MACE-MPA-0 (machine-learned potential) run on rutile TiO2 (P4_2/mnm), biaxial ε∥ = +2.25%, (001) plane (remark: without LO-TO splitting) finished: highest-frequency Γ mode without LO–TO splitting = 719 1/cm; vs observed: unstrained TiO2 (rutile, P42/mnm): highest zone-centre phonon 24.78 THz (B2g mode, Raman scattering)
PBE+D3(BJ) run on zinc-blende InP, biaxial ε∥ = -1.5%, (001) plane (remark: without LO-TO splitting) finished: highest-frequency Γ mode without LO–TO splitting = 305 1/cm; vs observed: InP (F-43m): highest zone-centre phonon 304 cm⁻¹ (at room temperature, by Raman scattering, on a single crystal)
PBEsol run on SnGeSi2O8 (Imm2) (remark: without LO-TO splitting) finished: highest-frequency Γ mode without LO–TO splitting = 882 1/cm
PET-MAD-S 1.6 (machine-learned potential) run on RbBF4 (P4/mbm) (remark: without LO-TO splitting) finished: highest-frequency Γ mode without LO–TO splitting = 1314 1/cm
SevenNet-l3i5 (machine-learned potential) run on NaAl2NbO6 (P4mm) (remark: without LO-TO splitting) finished: highest-frequency Γ mode without LO–TO splitting = 880 1/cm
PET-MAD-S 1.6 (machine-learned potential) run on AgCu2Sn (Fm-3m) (remark: without LO-TO splitting) finished: highest-frequency Γ mode without LO–TO splitting = 154 1/cm
SevenNet-0 (machine-learned potential) run on CsRb3F2Br2 (I4/mmm) (remark: without LO-TO splitting) finished: highest-frequency Γ mode without LO–TO splitting = 127 1/cm
LDA run on Cd3SiTe (Pmmm) (remark: without LO-TO splitting) finished: highest-frequency Γ mode without LO–TO splitting = 278 1/cm
optB88-vdW run on zinc-blende GaAs (remark: without LO-TO splitting) finished: highest-frequency Γ mode without LO–TO splitting = 252 1/cm; vs observed: highest zone-centre phonon 268.2 cm⁻¹ (far-infrared ellipsometry)
PBE+D3(BJ) run on InS (P6_3/mmc) (remark: without LO-TO splitting) finished: highest-frequency Γ mode without LO–TO splitting = 288 1/cm; vs observed: InS (Pnnm): highest zone-centre phonon 317.6 cm⁻¹ (single crystal, 300 K, Raman scattering)
PET-OMat-S (machine-learned potential) run on ZrNbN2 (P-6m2), +4.5% uniaxial strain along [11-20] (remark: without LO-TO splitting) finished: highest-frequency Γ mode without LO–TO splitting = 628 1/cm
LDA run on InBN2 (P-4m2) (remark: without LO-TO splitting) finished: highest-frequency Γ mode without LO–TO splitting = 897 1/cm